Computed values

At the PBEsol level, cubic Mn$_{3}$B$_{7}$O$_{13}$Br (spins 120° order) shows a net magnetic moment of 0.00 μB/atom.
At the PBE level, K$_{2}$CoAs$_{2}$ in #63 shows a net magnetic moment of 0.21 μB/atom.
According to LDA, manganese(II) telluride in #194 (remark: not the ground state; doubtful: it relaxed to a cell whose proportions differ from the given one's by over 8%) has a net magnetic moment of 0.00 μB/atom.
According to PBEsol, FeBiO in #166 (remark: doubtful: it relaxed to a cell whose proportions differ from the given one's by over 8%) has a net magnetic moment of 1.22 μB/atom.
At the optB88-vdW level, Cu2Sb-type MnAlGe in P4/nmm (+1% uniaxial strain along [100], other dimensions held) shows a net magnetic moment of 0.58 μB/atom. In the lab, unstrained MnAlGe (Cu2Sb type, P4/nmm) shows a saturation moment per atom of 0.567 μB (spontaneous moment).
At the PBEsol+SOC level, CrGa$_{2}$ in #191 shows a net magnetic moment of 0.92 μB/atom.
According to WC, neptunium diselenide in #129 has a net magnetic moment of 1.27 μB/atom.
According to r2SCAN, Ta$_{2}$MnFeIr$_{2}$Al$_{2}$ in #115 has a net magnetic moment of 0.12 μB/atom.
According to PBEsol, Tl$_{2}$LiMnH$_{6}$ in #164 (at 2 GPa) has a net magnetic moment of 0.20 μB/atom.
According to PBEsol, MnAuZn$_{6}$ in #123 (spins alternating (100) planes) has a net magnetic moment of 0.00 μB/atom.
According to r2SCAN, KFeO$_{3}$ in #221 (spins up-up-down) has a net magnetic moment of 0.39 μB/atom.
According to HSE06, Fe6BGe2 in P-62m has a net magnetic moment of 1.79 μB/atom.
At the LDA level, Fe3Sn2Ge in P6/mmm (spins 120° order) shows a net magnetic moment of 0.00 μB/atom.
According to r2SCAN, manganese tetraboride in #58 has a net magnetic moment of 0.13 μB/atom.
At the r2SCAN level, Rb$_{4}$MoS$_{4}$ in #215 (+3.6% shear strain between [110] and [001]) shows a net magnetic moment of 0.22 μB/atom.
At the r2SCAN level, K$_{2}$BiRuO$_{6}$ in #225 (on the lattice of K2NbRuO6) shows a net magnetic moment of 0.29 μB/atom.
At the SCAN level, AlB2-type manganese diboride (+3.38% shear strain between [1-100] and [0001]) shows a net magnetic moment of 0.00 μB/atom. In the lab, unstrained MnB2 (AlB2 type, P6/mmm) shows a saturation moment per atom of 0.0833 μB (bulk magnetic measurements).
According to r2SCAN, Mn$_{2}$CoPb in #216 has a net magnetic moment of 2.25 μB/atom.
According to LDA, TiVS$_{4}$ in #164 has a net magnetic moment of 0.00 μB/atom.
According to r2SCAN, Cr$_{3}$Sn in #223 (on the lattice of Mo3Sn) has a net magnetic moment of 2.49 μB/atom.
At the PBEsol level, Fe$_{3}$Co$_{2}$Pt$_{6}$Ni in #38 (at 3 GPa) shows a net magnetic moment of 1.27 μB/atom.
At the PBEsol level, La$_{2}$Rh$_{4}$FeAs$_{3}$ in #115 shows a net magnetic moment of 0.30 μB/atom.
According to PBEsol, FePt$_{2}$Zn in #123 (+2.4% biaxial strain in the (001) plane) has a net magnetic moment of 0.88 μB/atom.
At the r2SCAN level, Mn2CoGe in F-43m (remark: doubtful: the run may have ended in a false, metastable or unconverged electronic or spin state) shows a net magnetic moment of 2.24 μB/atom. In the lab, it shows a saturation moment per atom of 0.7475 μB (polycrystal, 5 K, SQUID).